PBE gives lanthanum silver oxysulfide in P3m1, No. 156 (strained +4.5% in shear between [1-100] and [0001]) a computed smallest direct gap of 0.175 eV. PBEsol predicts that a sheet of BiPTa2O4S4 has a computed smallest direct gap of 2.417 eV. PBE gives WMo3S8 in P-6m2, No. 187 a computed smallest direct gap of 1.528 eV. HSE06@PBE gives rubidium chloride in P63/mmc, No. 194 a computed smallest direct gap of 5.769 eV. Experimentally, RbCl (NaCl structure, Fm-3m) has a band gap of 8.5 eV. HSE06@PBE predicts that SiGe in R-3m (+1.5% uniaxial strain along [0001]) has a computed smallest direct gap of 1.689 eV. PBE0@PBE predicts that beta-germanium(IV) nitride in P63/m, No. 176 has a computed smallest direct gap of 3.881 eV. PBEsol+D3(BJ) gives BaCdC2O6 in R-3m, No. 166 a computed smallest direct gap of 2.732 eV. GW (G0W0 from PBEsol) gives YGaN2 in P3m1, No. 156 a computed smallest direct gap of 1.671 eV. PBEsol0 predicts that wurtzite cadmium(II) selenide has a computed smallest direct gap of 1.731 eV. When CdSe (P63mc) is measured, the band gap is 1.8 eV (hexagonal). r2SCAN+D3(BJ) gives a sheet of SnSiS2Se2 (+6% biaxial strain in its plane) a computed smallest direct gap of 0.946 eV. HSE06@PBE gives vacancy-ordered double perovskite Cs2SnCl6 in Fm-3m (at 2 GPa) a computed smallest direct gap of 3.849 eV. Experimentally, Cs2SnCl6 (Fm-3m) at ambient pressure has an optical gap of 4.89 eV (powder, diffuse reflectance). HSE06@PBE gives GeSi3O8 in Immm, No. 71 (+0.75% equibiaxial strain in (001)) a computed smallest direct gap of 5.700 eV. r2SCAN predicts that a sheet of PbTaVS6 has a computed smallest direct gap of 0.748 eV. HSEsol gives Sn4Ge2Se3Te3 in P3m1, No. 156 (strained +4.5% in shear between [0001] and [11-20]) (remark: doubtful: the gap is so narrow that the bands may be crossed or inverted) a computed smallest direct gap of 0.160 eV. HSE06@PBE predicts that KInSe2 in I-42d, No. 122 has a computed smallest direct gap of 2.119 eV. In experiments on KInSe2 (C2/c), the band gap is 2.71 eV (film, UV/visible spectroscopy). PBEsol predicts that cotunnite strontium difluoride has a computed smallest direct gap of 6.763 eV.